DFT results

NiO [R-3m] was studied in SCAN+rVV10, where its volume equals 8.9 Å³/atom. Measurements on NiO (Fm-3m) find a volume of 9.11 Å³/atom (diffraction).
Within r²SCAN, Heusler ZrPd2In is found to have a bulk modulus of 152 GPa.
Within HSE, W2N [P63/mmc] is found to have a density of states within about 0.2 eV of the Fermi level of 0.404 states/eV per atom.
Y4Te3S4 [C2/m] (+3.6% shear strain between [100] and [010]) was studied in GGA-PBEsol (remark: without LO-TO splitting), where its highest zone-center phonon frequency equals 322 cm-1.
ScRhS [F-43m, cubic] was studied in optB88-vdW, where its formation energy equals -1.20 eV/atom.
Cu6ZnGa [P-6m2, hexagonal] was studied in SCAN+rVV10, where its formation energy equals -0.10 eV/atom.
B20 RuGe [P213] (-3% uniaxial strain along [001]) was studied in LDA (VWN), where its calculated band gap equals 0.00 eV. Experiment gives unstrained RuGe (B20 cubic, P213) a band gap of 0.15 eV (ceramic, electrical resistivity).
Within PET-OMat-S (machine-learned potential), Mg2Sc2Cd3Zn [P-4m2, tetragonal] is found to have a lowest optical phonon at the zone centre (negative if imaginary) of 49.69 cm⁻¹.
Within HSE, LaCuMnGe2 [I-4m2, tetragonal] (remark: doubtful) is found to have a formation energy of -0.62 eV/atom.
Within LDA, Cd4Pt2InAl [P-6m2] is found to have a volume of 18.6 Å³/atom.
CuCNS [P63mc, hexagonal] (ε_biax = -0.5% in the (10-10) plane) was studied in r²SCAN, where its lattice constant c equals 10.86 Å, its density equals 2.989 g/cm³, its mean distance to the nearest neighbour equals 1.467 Å, its shortest distance from Cu to its first shell of neighbours equals 1.881 Å, its longest distance from Cu to its first shell of neighbours equals 1.881 Å and its strain normal to the (10-10) plane equals 0.608 %. Experimentally, unstrained CuCNS (β, 2H, P63mc) has a = 3.856, c = 10.97 Å (single crystal, X-ray diffraction). Experimentally, unstrained CuCNS (phase not stated) has a density of 2843 kg/m³, or 2.843 g/cm³ (298 K).
Within HSE, BaLa2Hg3 [P4/mmm, tetragonal] is found to have a volume of 32.0 Å³/atom.
Within GGA-PBEsol, AgTaWMo [Cmm2, orthorhombic] is found to have a bulk modulus of 222 GPa.
Within LDA, Co2AlSi2 [P-3m1, trigonal] is found to have a volume of 11.8 Å³/atom.
Within r²SCAN, SrZrPd2 [P4/mmm] (-1.5% biaxial strain in the (001) plane) is found to have a density of states within about 0.2 eV of the Fermi level of 0.634 states/eV per atom, a mean Fermi velocity of 4.277 10⁵ m/s, an energy relative to the unstrained cell of 4.558 meV/atom and a mean in-plane stress, positive in tension of -2.148 GPa.
Within HSE, CoGe [Pnma] (-2% biaxial strain in the (010) plane) is found to have a density of states within about 0.2 eV of the Fermi level of 0.516 states/eV per atom, an energy relative to the unstrained cell of 8.878 meV/atom and a mean in-plane stress, positive in tension of -3.628 GPa.